Computed values

| Crystal | Space group | System | Functional | Result | experimental value |
|---|---|---|---|---|---|
| AgAlAs2In2Te2 | P-4m2 | - | r²SCAN+rVV10 | cell volume per atom 29 Å³ per atom | - |
| In3S2Se2 | C2/m | - | DFT-r2SCAN | bulk modulus K 49 GPa | - |
| N3PSi | Cc | - | DFT-r2SCAN | total magnetic moment per atom 0.0 Bohr magnetons per atom | - |
| Bi2Cs2Pd | Cmcm | - | r²SCAN+rVV10 | total magnetic moment per atom 0.0 Bohr magnetons per atom | - |
| Ag2HgS3SeSi | Pmn21 | - | r²SCAN+rVV10 | cell volume per atom 23 Å³ per atom | - |
| BiCa2CrO6 | Cmc21 | - | r²SCAN+U | formation enthalpy -2.4 eV/atom | - |
| Mg2RuSc2 | I4/mmm | - | DFT-r2SCAN | bulk modulus K 65 GPa | - |
| Ba2CuPd | R3m | - | DFT-r2SCAN | specific surface energy of the easiest face in its most favourable termination 0.40 J/m^2; work function ϕ of the energetically favoured termination of the easiest-to-form crystal face 2.21 eV | - |
| AlIn2N3 | Cmc21 | - | r²SCAN+rVV10 | bulk modulus K 166 GPa | - |
| La3HgO | Imma | (011) surface | r²SCAN+rVV10 | E_surf 1.1 J/m^2 | - |
| Ag2MgGeTe4 | I-42m | - | DFT-HSE06 | cell volume per atom 32 Å³ per atom | - |
| AlNO2Zn2 | Cmc21 | silver substituting for aluminum | the study of a defect (r²SCAN, against HSE06's band edges) | defect formation energy E_f (EF at midgap, most favorable chemical potentials) 5.33 eV | - |
| Ca2O10Si2TiZr | P-1 | - | r²SCAN+rVV10 | formation enthalpy -3.4 eV/atom | - |
| Ca3NPd | Pnma | neutral vacancy on the nitrogen sublattice | DFT-r2SCAN | total magnetic moment change ΔM upon vacancy formation 0.05 μ_B | - |
| GaPtZn | Pnma | - | MS2 | formation enthalpy -0.5 eV/atom | - |
| GaNb3Si | Cmmm | (120) face | DFT-r2SCAN | E_surf 2.5 J/m^2 | - |
| monoclinic Li2MnO3 | - | - | DFT-HSE06 | calculated smallest direct band-gap energy Eg,dir 4.19 eV | optical gap = 2.03 eV (roughly, at an unstated temperature, from the optical absorption edge) |
| Bi24GeHfO40 | P23 | - | HSEsol | calculated VBM–CBM gap 3.4 eV | - |
| LaPd2As | Pnma | - | DFT-r2SCAN | formation enthalpy -1.0 eV/atom | - |
| B3Ir | P63/mmc | (20-21) face | DFT-r2SCAN | E_surf 1.8 J/m^2 | - |
| double perovskite CoNbO6Sr2 | Fm-3m | (211) face, spin polarisation off | DFT-r2SCAN | E_surf 1.7 J/m^2 | - |
| C4CaN6 | Pnnm | - | r²SCAN+rVV10 | cell volume per atom 17 Å³ per atom | - |
| CdHg2MgTe4 | I-42m | (001) face | r²SCAN+rVV10 | E_surf 0.2 J/m^2 | - |
| CaSiSr | Pnma | - | G0W0 with spin-orbit coupling | calculated VBM–CBM gap 1.0 eV | - |